Simulation summary

PBEsol run on ZnTa (space group P4/mmm) finished: elastic constant C13 = 131.0 GPa, elastic constant C33 = 219.7 GPa, elastic constant C44 = 135.2 GPa, Drude plasma energy (mean over directions) = 5.943 eV, Drude plasma energy (in the basal plane) = 6.776 eV, resistivity times mean free path, ρλ (mean over directions) = 10.23 10⁻¹⁶ Ω m²
r2SCAN run on ZnCa4 (space group I4/mmm) finished: bulk modulus = 22 GPa
HSE06 run on RhTi2 (space group I4/mmm), -3.6% biaxial strain parallel to (001), zero out-of-plane strain finished: calculated band gap = 0.00 eV [observed: unstrained RhTi2 (phase not stated): band gap 0 eV (a metal, no gap)]
MACE-MPA-0 (machine-learned potential) run on CuNb4 (space group C2/m) finished: shear modulus (Hill average) = 45.37 GPa, Young's modulus (Hill average) = 124.5 GPa, Poisson's ratio (Hill average) = 0.372, longitudinal speed of sound in a polycrystal = 5.144 km/s, transverse speed of sound in a polycrystal = 2.323 km/s, elastic Debye temperature = 302.2 K
r²SCAN+D3(BJ)-ATM run on KNbO3 (space group Amm2), -1.6% biaxial strain in the (010) plane finished: energy relative to the unstrained cell = 7.530 meV/atom, mean in-plane stress, positive in tension = -5.976 GPa
PBEsol+DMFT run on Ir2TaTi (space group Pm), lattice fixed to that of ZrTaIr2 finished: largest lasting moment of a d shell in the paramagnet = 0.096 μB, largest instantaneous moment of a d shell = 1.537 μB, mass enhancement of the quasiparticles = 1.060
r2SCAN run on LuRbS2 (space group P63/mmc) finished: static dielectric constant = 10.9
PBEsol run on In2Te5 (space group I4/m) finished: volume = 33.2 Å³/atom [observed: In2Te5 (C2/c): volume 35.19 Å³/atom (diffraction)]
PBEsol run on B2 CoSc (remark: without LO-TO splitting) finished: highest zone-center phonon = 224 cm-1
HSE06 run on Sc4GeSe2P (space group P2/m) finished: formation energy = -1.63 eV/atom
PBEsol run on Al3InSb4 (space group I-42m), biaxial ε∥ = -1%, (100) plane (remark: doubtful) finished: static dielectric constant = 14.5
HSE06 run on CuZr2H2 (space group I4/mmm) (remark: doubtful: it relaxed to a cell whose proportions differ from the given one's by over 8%) finished: formation energy = -0.41 eV/atom
RPA@r²SCAN run on CoS (space group F-43m) finished: formation energy = -0.29 eV/atom [observed: CoS (phase not stated): formation enthalpy -20 kcal/mol (precipitated)]
vdW-DF-C09 run on InSe (space group Cm) finished: calculated band gap = 0.22 eV [observed: InSe (hexagonal): band gap 1.32 eV (30 K)]
PBEsol run on Au2RhLu (space group P4/mmm) finished: elastic constant C33 = 226.1 GPa, elastic constant C44 = 92.83 GPa, Poisson's ratio (Hill average) = 0.338, longitudinal speed of sound in a polycrystal = 3.861 km/s, transverse speed of sound in a polycrystal = 1.912 km/s, elastic Debye temperature = 248.2 K
HSE06 run on ZnMg4Ag (space group Cmmm) finished: volume = 19.8 Å³/atom